Simulation summary

Calculations on interstitial H in Cu2Hg3BeAl2Te8 (P-4) with the study of a defect (r2SCAN+rVV10, against HSE06's band edges) yield a formation energy of the defect with the Fermi level at mid-gap, under growth conditions that favour it of 1.67 eV.
Calculations on a CuGe₁₀MoTe₈Se₄(202̄1) slab (P3m1) with r2SCAN+rVV10 yield a surface energy per unit area of 0.46 J m-2.
With r2SCAN+rVV10, we obtain for La₃AsTe₃ (Pnma) an elastic shear modulus of 25 GPa and a Young's modulus E of 64 GPa.
With r2SCAN meta-GGA, we obtain for Y5Ni10Cu2 (Imm2) a formation energy per atom of -0.32 eV/atom.
With r2SCANh, we obtain for Ag₁₆Cd₈Ge₇RuS₃₂ (P1) a formation energy per atom of -0.46 eV/atom.
Calculations on CsY₈Zr₂Co₂Ni₆Bi₈Te₄ (Pm) with r2SCAN+rVV10 yield a density of 7.43 g cm⁻³, a formation energy ΔEcp relative to the most competing phases of 61 meV/atom, an E_coh of 4.65 eV/atom and a N(EF) of 0.10 per eV per atom.
With r2SCAN meta-GGA, we obtain for RbNaLiTlF₆ (P2₁/c) a density of 4.86 g cm⁻³, a formation energy ΔEcp relative to the most competing phases of 62 meV/atom and an E_coh of 3.70 eV/atom.
Calculations on Pb₃Bi₂₄ThTe₂₀Se₅S₃ (Cm) with r2SCAN meta-GGA yield a density of 7.71 g cm⁻³, a formation energy ΔEcp relative to the most competing phases of 63 meV/atom, an E_coh of 2.77 eV/atom and a N(EF) of 0.26 per eV per atom.
Calculations on BiCu2BS4 (I-4) with HSE06 hybrid DFT yield a computed band gap Eg of 1.59 eV.
Calculations on BaCu₄Ag (Cmmm) (compare: mixture) with DFT (PBEsol) yield a PBEsol equilibrium volume of 17.17 Å³/atom and a PBEsol formation energy of 0.000 eV/atom.
Calculations on a ScTi₅N₄(001) slab (Fddd) with DFT (PBEsol) yield a vacuum work function of 3.24 eV.
Calculations on Cu2MgSiTeSe3 (Cm) with r2SCAN+rVV10 yield an average volume per atom of 23.0 Å³/atom.
With HSE06 hybrid DFT, we obtain for Bi₂MgO₄ (P4₂/mbc) a magnetic moment per atom of 0.00 μB per atom.
Calculations on Ca₃MoO₆ (Ia3̄) with r2SCAN+U yield a magnetic moment per atom of 0.00 μB per atom.
With r2SCAN meta-GGA, we obtain for BaSrGaTaO6 (F-43m) an average volume per atom of 12.7 Å³/atom.
With r2SCAN meta-GGA, we obtain for HgTi11Ge11WO48 (Amm2) a density of 5.60 g cm⁻³ and a formation energy ΔEcp relative to the most competing phases of 52 meV/atom.
With r2SCAN+rVV10, we obtain for Mg3ZnTe4 (I-42m) a K0 of 42 GPa.
With r2SCAN+rVV10, we obtain for GdIn₆GaSe₂₀ (P1) (remark: the magnetic order is undecided) a magnetic moment per atom of 0.25 μB per atom.
With r2SCAN meta-GGA, we obtain for a Bi₃Mn₃O₁₁(111) slab (Pn3̄) a surface energy per unit area of 0.92 J m-2.
Calculations on Ca₂Cu₂Si (I4/mmm) with r2SCAN meta-GGA yield an average volume per atom of 20.6 Å³/atom.
With HSE06 hybrid DFT, we obtain for Li₆CdTe₄ (Fd3̄m) a computed band gap Eg of 0.00 eV.
With r2SCAN+U, we obtain for MgCoO₂ (P4/m) an elastic shear modulus of 105 GPa and a Young's modulus E of 264 GPa.
Calculations on a UHf₃C₄(201) slab (Cmmm) with r2SCAN meta-GGA yield a NH₃ adsorption energy ΔE_ads in the molecular state from r2SCAN of -0.87 eV.
With r2SCAN meta-GGA, we obtain for a Ti₆Ru₇Al(077̄2) slab (R3̄) a surface energy per unit area of 3.00 J m-2.
With r2SCAN meta-GGA, we obtain for v_Sc⁰ in Sc₄TcPt₁₁ (I4/mmm) (Sc-rich) an energy of formation of 4.90 eV.
With r2SCAN meta-GGA, we obtain for Sc2BeB2C (P-6m2) an average volume per atom of 10.1 Å³/atom.
With r2SCAN meta-GGA, we obtain for Sc2Ni2In (P4/mbm) an elongation of the Wulff polyhedron of 1, a particle flatness (Wulff model) of 1.12, a relative area of the most exposed facet family in the Wulff construction of 36 %, a ⟨γ⟩_Wulff of 1.46 J m-2, an E_f of a 5 nm nanoparticle of -0.339 eV/atom and a sphericity of the Wulff shape of 0.96.
Calculations on CeNbO₄ (I4₁/amd) with r2SCAN meta-GGA yield a computed band gap Eg of 0.76 eV. When CeNbO4 (monoclinic fergusonite, C2/c) is measured, the band gap is 3.25 eV (powder, 300 K, diffuse reflectance).
With HSE06 hybrid DFT, we obtain for BeSiN₂ (Pmc2₁) a magnetic moment per atom of 0.00 μB per atom.
Calculations on Zr₃Os₃SiP₂ (P6̄2m) with DFT (PBEsol) yield a magnetic moment per atom of 0.00 μB per atom.
With r2SCAN meta-GGA, we obtain for HfTi3O8 (C222) an elastic shear modulus of 54 GPa and a Young's modulus E of 149 GPa.
With r2SCAN meta-GGA, we obtain for Ir₃Cd₂P (P4₁32) a density of 14.64 g cm⁻³, a formation energy ΔEcp relative to the most competing phases of 123 meV/atom, an E_coh of 4.63 eV/atom and a N(EF) of 0.19 per eV per atom.